crystal	symmetry	case	theory	remark	result	expt.
monoclinic SnS2 (tin disulfide)	P21/c, no. 14	-	r2SCAN+D3(BJ)	without LO-TO splitting	highest zone-center phonon frequency 389 cm⁻¹	SnS2 (P-3m1): highest zone-centre phonon = 339 cm⁻¹ (single crystal, room-temperature far-infrared reflectivity)
hexagonal gallium(III) sulfide	-	(0001) plane strained biaxially by +2%, remaining dimensions unchanged	GW (G₀W₀@PBEsol)	-	calculated band gap 3.01 eV	unstrained Ga2S3 (Cc): band gap = 3.2 eV
monoclinic Ba2 La1 O6 Zr1	C2/m, no. 12	-	SCAN+rVV10	-	density of states within about 0.2 eV of the Fermi level 1.012 states/eV per atom	-
tetragonal InPO4 (indium phosphate)	I-4, no. 82	-	GGA-PBEsol	-	formation energy -2.02 eV per atom	-
hexagonal Al1 C1 W2	P63/mmc, no. 194	(10-10) biaxial strain, ε = -0.75%	HSE	-	volume 13.0 Å³ per atom	-
tetragonal Cl4 Cs2 I2 Sn1	I4/mmm, no. 139	-	HSE	-	density 3.742 g/cm³; mean distance to the nearest neighbour 2.869 Å; lattice constant a 8.067 Å; lattice constant c 10.64 Å; mean distance from I to its nearest neighbour 2.821 Å	-
tetragonal CoSn2 (cobalt distannide)	I4/mcm, no. 140	+2.4% axial strain in the [100] direction	LDA	without LO-TO splitting	highest zone-center phonon frequency 225 cm⁻¹	-
orthorhombic C4 Ta3 Zr1	Cmmm, no. 65	-	MACE-MPA-0 (machine-learned potential)	-	volume 11.6 Å³ per atom	-
HfZrS3Se	Pm	+2% uniaxial strain along [001]	DSH	-	calculated band gap 1.80 eV	-
alpha-lead(II) oxide	P4/nmm, no. 129	+3% axial strain in the [001] direction	rev-vdW-DF2	-	volume 21.0 Å³ per atom	unstrained PbO (P4/nmm): volume = 19.65 Å³/atom (30 K, diffraction)
monoclinic ordered In0.5Al0.25Ga0.25P0.75As0.25	Cm, no. 8	(010) biaxial strain, ε = +1%	GGA-PBEsol	without LO-TO splitting	highest zone-center phonon frequency 393 cm⁻¹	-
triclinic As3 Cd1 Mg1 P1 Pb1 Si1	P1, no. 1	-	GGA-PBEsol	doubtful: the gap is so narrow that the bands may be inverted	hole mass (harmonic mean over directions) 0.084 m_e	-
orthorhombic Pt1 V5	Cmmm, no. 65	keeping the V5Ni lattice	r²SCAN	-	mean distance to the nearest neighbour 2.475 Å; mean distance from the Pt site to its 14 nearest neighbours 2.733 Å	-
rhombohedral Bi1 Sb1 Se1 Te2	R-3m, no. 166	-	r2SCAN+rVV10	-	lowest optical phonon at the zone centre (negative if imaginary) 15.50 cm⁻¹	-
monoclinic ordered Zr0.5Ti0.5Te3	Pm, no. 6	-	rVV10	-	volume 29.5 Å³ per atom	-
EuGe2-type calcium disilicide	-	-	HSE	-	density of states within about 0.4 eV of the Fermi level 0.135 states/eV per atom	-
monoclinic Mo1 N3 Ti2 Zr6	C2/m, no. 12	-3% axial strain in the [010] direction	r2SCAN+rVV10	-	density of states within about 0.4 eV of the Fermi level 0.660 states/eV per atom; energy relative to the unstrained cell 6.774 meV/atom; uniaxial stress, positive in tension -4.292 GPa	-
LaAgSi2	Cmcm	-	HSE	-	formation energy -0.59 eV per atom	-
hexagonal N1 Ti1 Zr2	P63/mmc, no. 194	-	GGA-PBEsol	-	formation energy -0.90 eV per atom	-
Pb4Se2STe	Cmmm	-	GGA-PBEsol	doubtful: the gap is so narrow that the bands may be crossed or inverted	calculated smallest direct gap 0.100 eV	-
BaCu2Ga2	I4/mmm	-	HSE	-	calculated band gap 0.00 eV	-
triclinic Mg5 S2 Se3 Te1 Zn1	P1, no. 1	-	PET-OMat-S+D3(BJ) (machine-learned potential)	-	bulk modulus 51 GPa	-
CrTe2	Cmcm	-	rVV10+SOC	-	largest spin moment on one atom 2.237 μB; largest orbital moment on one atom, in size 0.032 μB	-
tetragonal ordered TaGe0.5Si1.5	P4/nmm, no. 129	-	GGA-PBEsol	without LO-TO splitting	highest zone-center phonon frequency 339 cm⁻¹	-
hexagonal Cd2 In1 N1	P63/mmc, no. 194	-	HSE12s	-	calculated band gap 0.00 eV	-
tetragonal Cs1 H2 Na1 Pd1	I4mm, no. 107	(001) biaxial strain, ε = -1.5%	r²SCAN	-	calculated smallest direct gap 1.138 eV	-
Ni3In2Sn	P6/mmm	-	GGA-PBEsol	-	calculated band gap 0.00 eV	-
monoclinic ordered Hf0.5Zr0.5Se0.75S0.5Te0.75	Pm, no. 6	-	vdW-DF-cx	doubtful: it includes the strain energy of another functional's geometry	energy of mixing from Hf2Zr2S5Te3 and Hf2Zr2Se5Te3 in the Pm structure 2.642 meV/atom	-
tetragonal Al1 As2 Ga2 P1	I-4m2, no. 119	(001) biaxial strain, ε = -0.8%	r²SCAN	-	calculated smallest direct gap 1.867 eV	-
trigonal Se3 Sn1 Tl1	P-31m, no. 162	-	rVV10	-	density of states within about 0.2 eV of the Fermi level 0.208 states/eV per atom; shear modulus (Hill average) 7.73 GPa; Young's modulus (Hill average) 21.21 GPa; elastic constant C11 59.13 GPa; elastic constant C12 26.19 GPa; elastic constant C13 14.58 GPa	-
scheelite-type lutetium orthovanadate	-	(110) biaxial strain, ε = -0.5%	GGA-PBEsol	-	energy relative to the unstrained cell 0.393 meV/atom; mean in-plane stress, positive in tension -1.114 GPa	-
rhombohedral Al2 Na5	R-3m, no. 166	-	SevenNet-0 (machine-learned potential)	-	elastic constant C44 3.79 GPa; Poisson's ratio (Hill average) 0.328; longitudinal speed of sound in a polycrystal 3.946 km/s; transverse speed of sound in a polycrystal 1.998 km/s; elastic Debye temperature 219.8 K	-